First-principles data

Formula, Space group, Case, Method, Remark, Result, measured
BeZnTe2, P3m1, -2.25% biaxial strain in the (0001) plane, PET-OMat-S (machine-learned potential), -, mean lattice thermal conductivity at 300 K 18.81 W/(m K); lattice thermal conductivity across the c axis at 300 K 20.26 W/(m K); lattice thermal conductivity along the c axis at 300 K 15.92 W/(m K); mean lattice thermal conductivity at 300 K with a single isotope of each element 20.48 W/(m K), -
Mg2ZnAs2, No. 156, -, r²SCAN, -, mean lattice thermal conductivity at 300 K 1.823 W/(m K); lattice thermal conductivity across the c axis at 300 K 2.112 W/(m K); lattice thermal conductivity along the c axis at 300 K 1.244 W/(m K); mean lattice thermal conductivity at 300 K with a single isotope of each element 1.840 W/(m K), -
AlBP2, No. 156, at 1.5 GPa, PET-OMAD-S (machine-learned potential), -, mean lattice thermal conductivity at 300 K 60.53 W/(m K); lattice thermal conductivity across the c axis at 300 K 64.53 W/(m K); lattice thermal conductivity along the c axis at 300 K 52.53 W/(m K); mean lattice thermal conductivity at 300 K with a single isotope of each element 61.50 W/(m K), -
In5AlAs6, No. 156, -, PET-OMAD-S (machine-learned potential), -, mean lattice thermal conductivity at 300 K 12.12 W/(m K); lattice thermal conductivity across the c axis at 300 K 13.04 W/(m K); lattice thermal conductivity along the c axis at 300 K 10.28 W/(m K); mean lattice thermal conductivity at 300 K with a single isotope of each element 12.14 W/(m K), -
ZnGeAs2, No. 160, -, PET-OMat-S (machine-learned potential), "metallic, and in good metals electrons carry most of the heat; the lattice part leaves out scattering by electrons, so may be too high", mean lattice thermal conductivity at 300 K 10.26 W/(m K); lattice thermal conductivity across the c axis at 300 K 11.73 W/(m K); lattice thermal conductivity along the c axis at 300 K 7.318 W/(m K); mean lattice thermal conductivity at 300 K with a single isotope of each element 10.51 W/(m K), "ZnGeAs2 (I-42d): thermal conductivity = 11 W/(m K) (300 K), thermal conductivity = 10.5 W/(m K) (298 K)"
3C-AlN, -, at 6 GPa, r²SCAN, -, mean lattice thermal conductivity at 300 K 362.9 W/(m K); mean lattice thermal conductivity at 300 K with a single isotope of each element 363.7 W/(m K), "AlN (wurtzite, P63mc) at ambient pressure: thermal conductivity = 260 W/(m K)"
zinc-blende ZnS, F-43m, -, r²SCAN, doubtful: two programs disagree under PBEsol, mean lattice thermal conductivity at 300 K 33.75 W/(m K); mean lattice thermal conductivity at 300 K with a single isotope of each element 38.42 W/(m K), thermal conductivity = 26.6 W/(m K) (sphalerite)
rhombohedral LiNbO3, No. 161, -, PET-OMat-S (machine-learned potential), -, mean lattice thermal conductivity at 300 K 3.401 W/(m K); lattice thermal conductivity across the c axis at 300 K 3.150 W/(m K); lattice thermal conductivity along the c axis at 300 K 3.904 W/(m K); mean lattice thermal conductivity at 300 K with a single isotope of each element 3.405 W/(m K), "thermal conductivity = 4.2 W/(m K) (300 K, may be up to 25% too high), thermal conductivity = 4.5 W/(m K) (single crystal, in the basal plane, 300 K), thermal conductivity = 4.4 W/(m K) (single crystal, along c, 300 K)"
GaB2P3, Imm2, -, PET-MAD-S 1.6 (machine-learned potential), doubtful, mean lattice thermal conductivity at 300 K 91.43 W/(m K); mean lattice thermal conductivity at 300 K with a single isotope of each element 97.26 W/(m K), -
zircon-type ScVO4, No. 141, -, GGA-PBEsol, -, mean lattice thermal conductivity at 300 K 3.805 W/(m K); lattice thermal conductivity across the c axis at 300 K 3.887 W/(m K); lattice thermal conductivity along the c axis at 300 K 3.641 W/(m K); mean lattice thermal conductivity at 300 K with a single isotope of each element 3.807 W/(m K), -
wurtzite ZnO, -, shear strain of +4.5% between the [0001] and [11-20] directions, PET-OMat-S+D3(BJ) (machine-learned potential), -, mean lattice thermal conductivity at 300 K 42.70 W/(m K); lattice thermal conductivity across the c axis at 300 K 41.03 W/(m K); lattice thermal conductivity along the c axis at 300 K 46.03 W/(m K); mean lattice thermal conductivity at 300 K with a single isotope of each element 47.37 W/(m K), "unstrained ZnO (P63mc): thermal conductivity = 0.6 W/(cm K), or 60 W/(m K), thermal conductivity = 54 W/(m K) (single crystal, along c, 300 K); unstrained ZnO (wurtzite, P63mc): thermal conductivity = 60 W/(m K) (in the basal plane)"
thortveitite (Sc2Si2O7), C2/m, at 6 GPa, PET-MAD-S 1.6+D3(BJ) (machine-learned potential), -, mean lattice thermal conductivity at 300 K 7.890 W/(m K); mean lattice thermal conductivity at 300 K with a single isotope of each element 7.900 W/(m K), "Sc2Si2O7 (C2/m) at ambient pressure: thermal conductivity = 9.3 W/(m K) (polycrystal, 295 K, steady-state thermoreflectance)"